With DFT (r2SCAN), we obtain for defect chalcopyrite HgIn₂Te₄ (I4̄) an effective mass of electrons of 0.10 m_0.

With DFT-PBEsol, we obtain for LiPt3 (Pm-3m) (remark: without LO-TO splitting) a highest optical phonon frequency at Γ of 386 1/cm.

Calculations on LaPd₂Ge₂ (I4/mmm) with PET-OMAD-S (machine-learned potential) yield an average volume per atom of 18.9 Å3/atom.

Calculations on ScInAlN₃ (P3m1) (uniaxial [0001] strain of +1%) with PET-OMat-S (machine-learned potential) yield an average volume per atom of 11.1 Å3/atom.

In experiments on unstrained CaCN2 (R-3m), the highest zone-centre phonon is 2031 cm⁻¹ (powder, IR absorption). Calculations on CaCN₂ (R3̄m) (uniaxial [0001] strain of +3%) with DFT-PBEsol (remark: without LO-TO splitting) yield a highest optical phonon frequency at Γ of 2042 1/cm.

Calculations on Sc2Si (P63/mmc) (on the lattice of Sc2Al) with PET-OMAD-S (machine-learned potential) yield a lowest optical-branch frequency at the BZ center (negative for an imaginary mode) of 126.0 1/cm.

Calculations on InGaNSb (R3m) with PBE+D3(BJ) yield an average DOS within approximately ±0.2 eV of the Fermi level of 0.205 states/eV per atom.

With DFT (r2SCAN), we obtain for ZrWAl6 (P4/mmm) an average DOS within approximately ±0.2 eV of the Fermi level of 0.292 states/eV per atom, a Voigt–Reuss–Hill shear modulus of 100.9 GPa, a Young's modulus (Voigt–Reuss–Hill average) of 240.9 GPa, an elastic stiffness c11 of 227.2 GPa, an elastic stiffness c12 of 117.3 GPa and an elastic stiffness c13 of 55.17 GPa.

With r²SCAN+rVV10, we obtain for BN (P6̄m2) (starting from the WC-type structure) an average DOS within approximately ±0.2 eV of the Fermi level of 0.207 states/eV per atom and an average Fermi velocity of 9.096 10⁵ m/s.

With DFT (r2SCAN), we obtain for Sr₃La (Pm3̄m) (remark: doubtful: it includes the strain energy of another functional's geometry) a formation energy of 0.21 eV atom⁻¹.

Calculations on HfZrCAs (P3m1) with DFT-PBE yield an average DOS within approximately ±0.2 eV of the Fermi level of 0.671 states/eV per atom and an average Fermi velocity of 2.983 10⁵ m/s.

When Be (P63/mmc) at ambient pressure is measured, the band gap is 0 eV (a metal, no gap). Calculations on Be (P6₃/mmc) (pressurized to 5 GPa) with DFT (LDA) yield a computed E_g of 0.00 eV.